DFT results

With SCAN, we obtain for monoclinic GaAl₂BN₄ (Cm) a calculated E_g (direct) of 3.296 eV.
With DFT-PBEsol, we obtain for tetragonal Na₂Zn₂O₃ (P4₃2₁2) (+1% biaxial strain in the (100) plane) a calculated E_g (direct) of 1.211 eV.
With DFT-PBE, we obtain for cuprite copper(I) oxide (-0.75% uniaxial strain along [001]) a calculated E_g (direct) of 0.436 eV. Experiment gives unstrained Cu2O (Pn-3m) a band gap of 2.17 eV (300 K, direct).
Calculations on tetragonal tungsten(VI) oxide (P4/ncc) (at 8 GPa) with DFT-PBEsol yield a calculated E_g (direct) of 1.419 eV. When WO3 (P21/c) at ambient pressure is measured, the smallest direct gap is 3.5 eV (direct optical gap, photoelectrochemical).
With HSE06@PBE, we obtain for monoclinic AlGa₃O₆ (Pm) a calculated E_g (direct) of 3.934 eV. In the lab, Al0.5Ga1.5O3 (alloy, monoclinic beta, C2/m) shows a band gap of 5.15 eV (film, XPS energy loss onset).
With DFT-PBEsol, we obtain for layered lithium niobite (+1% biaxial strain in the (11-20) plane, other dimensions held) a calculated E_g (direct) of 1.576 eV.
Calculations on Zn2SeTe (R3m) (+1.5% biaxial strain in the (0001) plane) with PBEsol+D3(BJ) yield a calculated E_g (direct) of 0.614 eV. Measurements on unstrained ZnSe0.5Te0.5 (alloy, F-43m) find a band gap of 2.12 eV.
Calculations on double perovskite Cs2AgInBr6 (Fm-3m) with PBE0 yield a calculated E_g (direct) of 1.884 eV. Experiment gives it an optical gap of 2.36 eV (powder, diffuse reflectance).
With TASK, we obtain for CaH2 (Fm-3m) (at 1.5 GPa) a calculated E_g (direct) of 4.385 eV.
With GLLB-SC, we obtain for wurtzite copper iodide (+1.6% uniaxial strain along [0001], other dimensions held) a calculated E_g (direct) of 2.503 eV. Measurements on unstrained CuI (γ, F-43m) find a band gap of 3.1 eV (direct).
With TPSS, we obtain for rhombohedral PbFe₂SnO₆ (R3) a calculated E_g (direct) of 0.688 eV.
With DFT-HSE06, we obtain for Al2PAs (P-4m2) a calculated E_g (direct) of 2.139 eV.
With DFT-PBEsol, we obtain for orthorhombic SnSi₅Ge₆ (Pmm2) (-1% uniaxial strain along [100]) (remark: doubtful: the gap is so narrow that the bands may be crossed or inverted) a calculated E_g (direct) of 0.108 eV.
With DFT-PBEsol, we obtain for ferroelectric sodium nitrite (-1.2% biaxial strain in the (100) plane) a calculated E_g (direct) of 2.605 eV. Experiment gives unstrained NaNO2 (Imm2) an optical gap of 3.22 eV (77 K, optical absorption onset).
With LAK, we obtain for monoclinic ScGa₂AlO₆ (Cm) (+1.5% biaxial strain in the (100) plane) a calculated E_g (direct) of 3.505 eV.
Calculations on hexagonal CsMgCl3 (P63/mmc) (+1.5% uniaxial strain along [0001]) with HSE03 yield a calculated E_g (direct) of 6.155 eV. Measurements on unstrained CsMgCl3 (P63/mmc) find a band gap of 8.5 eV.
With HSEsol, we obtain for zinc blende SiGe a calculated E_g (direct) of 2.191 eV.
With GW (G₀W₀@PBE), we obtain for hexagonal scandium mononitride (P6₃/mmc) (at 10 GPa) a calculated E_g (direct) of 2.034 eV. Experiment gives ScN (rock-salt, Fm-3m) at ambient pressure a smallest direct gap of 2.1 eV.
With DFT-HSE06, we obtain for rhombohedral ZrGe₂N₄ (R3m) a calculated E_g (direct) of 1.855 eV.
Calculations on rhombohedral Y₂Sc₂InN₅ (R3m) (-4.5% biaxial strain in the (11-20) plane) with DFT-PBE yield a calculated E_g (direct) of 1.143 eV.
With DFT-PBEsol, we obtain for 2H-silicon carbide (-1% uniaxial strain along [11-20]) a calculated E_g (direct) of 3.873 eV. Experimentally, unstrained SiC (3C, F-43m) has a smallest direct gap of 6.0 eV (298 K).
With HSEsol, we obtain for 15R-ZnS (R3m) a calculated E_g (direct) of 3.264 eV. Experiment gives ZnS (sphalerite, F-43m) a band gap of 3.7 eV (0 K).
Calculations on cubic CsRbSnBr₆ (F4̄3m) with r2SCAN+D3(BJ) yield a calculated E_g (direct) of 1.668 eV.
With r2SCAN0, we obtain for monoclinic SnGe₄SeTe₄ (Cm) (remark: doubtful: the step to a band edge, which was taken from another method's bands, may not hold here) a calculated E_g (direct) of 1.012 eV.
Calculations on trigonal GaAl₂Sb₃ (P3m1) with DFT-r2SCAN yield a calculated E_g (direct) of 0.853 eV.
Calculations on cubic Ag₄Br₃Cl (Pm3̄m) with HSEsol yield a calculated E_g (direct) of 3.709 eV.
Calculations on tetragonal PTO (P4mm) (-1% biaxial strain in the (001) plane) with GW (G₀W₀@LDA) yield a calculated E_g (direct) of 4.304 eV.
Calculations on rhombohedral Zr₃HfO₈ (R3̄m) with DFT-PBEsol yield a calculated E_g (direct) of 3.696 eV.
Calculations on rhombohedral magnesium metastannate (R3c) (-3% uniaxial strain along [0001], other dimensions held) with PBE0@PBE yield a calculated E_g (direct) of 4.990 eV.
With DFT (LDA), we obtain for monoclinic Sn₄S₇Se (Pm) (-1.5% uniaxial strain along [100]) a calculated E_g (direct) of 0.675 eV.
Calculations on hexagonal silicon dioxide (P6₂22) with PBE0@PBE yield a calculated E_g (direct) of 8.398 eV. As measured, SiO2 (P42/mnm) has an optical gap of 8.75 eV (single crystal, 290 K, optical absorption threshold).
With DFT (LDA), we obtain for 2H-MoTe2 (P63/mmc) (+2% uniaxial strain along [11-20]) a calculated E_g (direct) of 0.930 eV. In the lab, unstrained MoTe2 (P63/mmc) shows a smallest direct gap of 1.03 eV (room-temperature photoluminescence).